AuPd2Sc3 (P4/mmm, tetragonal); DFT-r2SCAN (remark: doubtful); resistivity from phonons at 300 K (in the basal plane): 17.69 μΩ cm; resistivity from phonons at 300 K (along c): 25.34 μΩ cm; electron-phonon coupling constant λ: 0.564; electrons' mean free path at 300 K: 4.710 nm
2H-S2W, sheared by +3.38% between the [11-20] and [0001] axes; MACE-MPA-0+D3(BJ) (machine-learned potential) (remark: without LO-TO splitting); highest zone-center phonon: 441 cm⁻¹; vs measured: S2W (P63/mmc): highest zone-centre phonon 438 cm⁻¹ (at 300 K, by infrared reflectance, on a pressed pellet)
ZrSSe (Pnma); DFT-PBEsol; volume: 20.9 Å³ per atom
O2TeY2 (I4/mmm, tetragonal), pressure: 2.5 GPa; PET-MAD-S 1.6 (machine-learned potential); volume: 18.5 Å³ per atom